Calculated properties

formula  symmetry  case  observed  functional  remark  maximum zone-center phonon frequency (no LO-TO splitting) [cm^-1]
Al3Rh  Pm-3m  -  -  PBEsol  without LO-TO splitting  367
Cd2TeSe  P-4m2  -1.5% biaxial strain in the (001) plane  -  CHGNet 0.3.0 (machine-learned potential)  without LO-TO splitting  135
AlN (aluminum nitride)  F-43m  biaxial ε_∥ = +1%, (111) plane  AlN (F-43m): highest zone-centre phonon 646 cm⁻¹ (film, infrared spectroscopic ellipsometry)  PBE+D3(BJ)-ATM  without LO-TO splitting  644
Ta3Se4  C2/m  -  -  PET-OMat-S (machine-learned potential)  without LO-TO splitting  248
TiVSi2  Cmmm  -  -  PET-OMAD-S (machine-learned potential)  without LO-TO splitting  397
ZrTiO4 (zirconium titanate)  I-4m2  biaxial ε_∥ = +2%, (001) plane  unstrained ZrTiO4 (zirconium titanate, Zr/Ti disordered, Pbcn): highest zone-centre phonon 790 cm⁻¹ (powder, Raman spectroscopy)  PBE  without LO-TO splitting  593
Al3RhNi2  P4/mmm  -  -  PET-OMat-S (machine-learned potential)  without LO-TO splitting  359
HgCdSeTe  P3m1  [0001] axis strained uniaxially by -0.5%  -  PBEsol  without LO-TO splitting  162
PbGeC2  P-4m2  +2% uniaxial strain along [110]  -  PBE+D3  without LO-TO splitting  609
Al3PAs2  P63mc  -  -  GFN1-xTB (tight binding)  without LO-TO splitting  428
monoclinic NiP2  C2/c  -  -  PBE  without LO-TO splitting  446
SnHgLu  F-43m  -  -  PBEsol  without LO-TO splitting  123
Si2GeSn  P-4m2  -2.4% biaxial strain in the (001) plane  -  GFN1-xTB (tight binding)  without LO-TO splitting  359
SiGe  Ama2  +0.8% uniaxial strain along [100]  Si0.5Ge0.5 (diamond-type random alloy, Fd-3m): highest zone-centre phonon 490 cm⁻¹ (film, 300 K, Raman scattering)  LDA  without LO-TO splitting  477
LuTaO4 (lutetium tantalate)  I-4m2  -  -  PBE  without LO-TO splitting  693
GeSc2Te4  I-4m2  -  -  PET-OMAD-S (machine-learned potential)  without LO-TO splitting  216
Al2NP  P3m1  biaxial ε_∥ = +1%, (0001) plane  -  PBEsol  without LO-TO splitting  645
alpha-lithium aluminate  -  -1.5% strain along the [0001] axis, no transverse cell relaxation  -  RPBE  without LO-TO splitting  698
Ni4PdCoFe2  C2/m  -  -  MACE-MPA-0 (machine-learned potential)  without LO-TO splitting  289
ScGaN2  R-3m  +1% biaxial strain in the (0001) plane, other dimensions held  -  PBEsol  without LO-TO splitting  622
Sn2Au3Ag3  Pm  -  -  MACE-MPA-0 (machine-learned potential)  without LO-TO splitting  123
rock-salt niobium carbide  Fm-3m  biaxial ε_∥ = +2.4%, (001) plane  unstrained NbC (Fm-3m): zone-centre TO phonon 17 THz (zone-centre optical mode, TO and LO not distinguished)  MEAM (force field)  without LO-TO splitting  576
Mg3PH3  Pm-3m  -  -  PBEsol  without LO-TO splitting  620
rock-salt hafnium nitride  -  -  -  TPSS  without LO-TO splitting  508